When InAs (F-43m) is measured, the shear modulus is 29.5 GPa (isotropic average of measured elastic constants), the Young's modulus is 74 GPa, the C11 is 83.3 GPa (cubic, 298 K), the C12 is 45.26 GPa (zinc blende, 300 K), the C44 is 39.59 GPa (zinc blende, 300 K) and the Poisson's ratio is 0.282 (isotropic average of measured elastic constants).
Task: estimate the PET-OMat-S (machine-learned potential) result for InAs (indium(III) arsenide).
Answer: shear modulus (Hill average) 26.13 GPa, Young's modulus (Hill average) 66.55 GPa, elastic constant C11 72.17 GPa, elastic constant C12 37.38 GPa, elastic constant C44 34.32 GPa and Poisson's ratio (Hill average) 0.274

Task: estimate the PET-OMat-S (machine-learned potential) result for EuGeN$_2$ (space group #156).
Answer: shear modulus (Hill average) 12.89 GPa, Young's modulus (Hill average) 36.77 GPa, elastic constant C11 98.58 GPa, elastic constant C12 57.24 GPa, elastic constant C13 82.38 GPa and elastic constant C33 150.4 GPa

Task: estimate the PET-OMAD-S (machine-learned potential) result for ordered LiZn$_{0.75}$Cd$_{0.25}$As (space group #215).
Answer: shear modulus (Hill average) 38.22 GPa, Young's modulus (Hill average) 93.52 GPa, highest zone-centre vibration of the computed cell 363.8 cm⁻¹, energy of mixing from LiCdAs and LiZnAs in the F-43m structure 6.245 meV/atom, Poisson's ratio (Hill average) 0.223 and longitudinal speed of sound in a polycrystal 4.651 km/s

Task: estimate the DFT (PBE) result for In$_3$Al$_3$AsP$_2$Bi$_3$ (space group #8).
Answer: shear modulus (Hill average) 23.59 GPa, Young's modulus (Hill average) 60.26 GPa, highest zone-centre vibration of the computed cell 385.6 cm⁻¹, energy of mixing from InAlAsBi and InAlPBi in the R3m structure -0.226 meV/atom, Poisson's ratio (Hill average) 0.277 and longitudinal speed of sound in a polycrystal 3.747 km/s